Computed values

Q: What does LDA give for rhombohedral BiAsSe2Te in R3m?
A: The electron effective mass is 0.11 m_e.

Task: estimate the PBE result for rhombohedral ordered In0.5Ga0.5Sb0.5As0.5 in R3m.
Answer: density of states within about 0.2 eV of the Fermi level 0.122 states/eV per atom

Task: estimate the PBE result for a nanosheet of ordered Ge0.5Sn0.5Cl2 (on the lattice of CdSnCl4).
Answer: mean distance to the nearest neighbour 2.739 Å, height between the outermost atoms 3.050 Å and mean distance from the Ge site to its 6 nearest neighbours 2.718 Å

Q: What does PBE+D3 give for ZnSiN2 in R3m?
A: The electron effective mass is 0.24 m_e.

Q: What does PBE give for monoclinic Mg10GeBi in C2?
A: The lattice constant a is 10.99 Å, the lattice constant b is 5.488 Å, the lattice constant c is 9.567 Å, the density is 3.171 g/cm³, the mean distance to the nearest neighbour is 3.088 Å and the β of the conventional cell is 107.9 °.

Q: What does PBEsol give for rhombohedral TaWCo3Cu in R3m (+1% biaxial strain in the (0001) plane)?
A: The density of states within about 0.2 eV of the Fermi level is 1.285 states/eV per atom.

Task: estimate the GLLB-SC result for a sheet of Sb2Te3 (-0.8% uniaxial strain along a shortest lattice vector).
Answer: calculated smallest direct gap 1.398 eV

Task: estimate the PBE result for orthorhombic Au3In in Pmmn.
Answer: density of states within about 0.2 eV of the Fermi level 0.311 states/eV per atom

Task: estimate the MACE-MPA-0 (machine-learned potential) result for tetragonal TlKPb2I6 in P4/mmm (remark: without LO-TO splitting).
Answer: highest zone-center phonon 127 cm-1

Q: What does PBE give for tetragonal Sr2HfSnO6 in P4/m (+1.6% uniaxial strain along [100])?
A: The hole mass (harmonic mean over directions) is 1.197 m_e, the energy relative to the unstrained cell is 2.100 meV/atom and the uniaxial stress, positive in tension is 3.141 GPa.

Task: estimate the PBE+D4 result for Si2N2O in Cmc21 (-1.5% biaxial strain in the (001) plane).
Answer: calculated smallest direct gap 5.279 eV

Task: estimate the PBEsol result for trigonal Mn3Co6Zn2Sb in P-3m1.
Answer: calculated band gap 0.00 eV

Q: What does PBE+D3(BJ) give for hexagonal TaO2 in P63/mmc?
A: The calculated band gap is 0.00 eV.
Experimentally, TaO2 (P42/mnm) has a band gap of 0.3 eV (film, spectroscopic ellipsometry).

Task: estimate the GFN1-xTB (tight binding) result for TaW2MoSe8 in Pmm2 (-2% biaxial strain in the (010) plane).
Answer: density of states within about 0.4 eV of the Fermi level 0.300 states/eV per atom, energy relative to the unstrained cell 9.094 meV/atom and mean in-plane stress, positive in tension -3.886 GPa

Q: What does PBEsol give for tetragonal Co2HfSi2 in I4/mmm (at 12 GPa)?
A: The calculated band gap is 0.00 eV.

Task: estimate the PBE result for monoclinic Ru2PtNi in P2/m.
Answer: formation energy 0.11 eV/atom